Computed values

| formula | space group | case | theory | remark | result | experiment |
|---|---|---|---|---|---|---|
| SnPb₃STeSe₂ | Pmm2 | +2% uniaxial strain parallel to [100] | optB88-vdW | - | E_strain 2.001 meV per atom; σ_uniaxial (tensile > 0) 1.009 GPa | - |
| Cu2AgZn | P4mm | - | GGA-PBEsol | - | average volume per atom 13.2 A^3/atom | - |
| Ti₃Ir₂CuGaAl₂ | Amm2 | - | GGA-PBEsol | - | average volume per atom 14.6 A^3/atom | - |
| theta-Al₂O₃ | - | +0.8% uniaxial strain parallel to [100] | PET-OMAD-S (machine-learned potential) | - | average volume per atom 9.5 A^3/atom | unstrained Al2O3 (C2/m): volume = 9.37 Å³/atom (diffraction) |
| Sn4S2SeTe | C2/m | - | GGA-PBEsol | - | average volume per atom 26.0 A^3/atom | - |
| BeSeO₄ | I4̄ | - | GGA-PBEsol | doubtful | reciprocal of the direction-averaged inverse hole effective mass 2.672 mₑ | - |
| Cu2HgTe2 | Pmmn | - | r2SCAN meta-GGA | doubtful | DOS near EF (about ±0.2 eV) 0.389 states/eV per atom | - |
| YTiAl₄ | F4̄3m | - | N12 | - | average volume per atom 17.9 A^3/atom | - |
| Li₃H₃I₂ClBr₃ | Cm | (001)-plane biaxial strain: +0.5% | r2SCAN meta-GGA | - | wavenumber of the lowest-lying optical phonon at the Brillouin zone centre (negative if imaginary) 29.68 1/cm; relative permittivity εr (electronic contribution, averaged over directions) 2.797; orientationally averaged refractive index in the long-wavelength limit 1.673 | - |
| BeLiVO₄ | I4̄ | - | SevenNet-0 (machine-learned potential) | - | average volume per atom 11.7 A^3/atom | - |
| Ca₃ZnO₄ | Pm | - | GGA-PBEsol | doubtful | reciprocal of the direction-averaged inverse hole effective mass 1.577 mₑ | - |
| cubic double perovskite Sr₂AlNbO₆ | - | (110)-plane biaxial strain: +1% | r2SCAN meta-GGA | - | relative permittivity εr (electronic contribution, averaged over directions) 4.237; orientationally averaged refractive index in the long-wavelength limit 2.058 | - |
| YScAg₄ | C2/m | - | SevenNet-0 (machine-learned potential) | - | bulk elastic modulus 73 GPa | - |
| LuMgTi₄Co₆ | I4/mmm | - | GGA-PBEsol | - | computed energy gap 0.00 eV | - |
| LiScRhAs | F-43m | - | PBEsol+DMFT | - | highest long-lived on-site d-electron moment in the paramagnetic (PM) phase 0.000 μB; largest unscreened (instantaneous) d-shell local moment 1.143 μB | - |
| Rb₂NaNbSe₄ | I4̄2m | - | MS1 | - | computed Eg (direct) 2.036 eV | - |
| Al₃P₂Sb | P3m1 | - | PET-OMAD-S+D3(BJ) (machine-learned potential) | - | average volume per atom 22.4 A^3/atom | - |
| Na₂ScF₅ | Immm | under an applied pressure of 6 GPa | HSE06 hybrid DFT | - | computed energy gap 8.46 eV | - |
| MoPtAl₂ | P4/mmm | - | TM | - | computed energy gap 0.00 eV | - |
| AcAg2BS4 | I222 | -3.6% uniaxial strain along [100], other dimensions held | r2SCAN meta-GGA | without LO-TO splitting | highest Γ-point phonon frequency 643 1/cm | - |
| MgTi2Ir | Fm-3m | on the lattice of MgSc2Ir | HSE06 hybrid DFT | - | DOS near EF (about ±0.2 eV) 0.893 states/eV per atom; average electron speed at the Fermi level 2.389 10⁵ m/s | - |
| AgZn₂Ga | R3m | shear strain of +3.38% between the [11̄00] and [112̄0] directions | PET-MAD-S 1.6 (machine-learned potential) | without LO-TO splitting | highest Γ-point phonon frequency 210 1/cm | - |
| Hg4CdSeTe4 | R3m | - | Stillinger-Weber (force field) | - | average volume per atom 32.6 A^3/atom | - |
| RbO₂Cl | Cmcm | (001)-plane biaxial strain: +0.5% | HSE06 hybrid DFT | - | computed Eg (direct) 4.706 eV | - |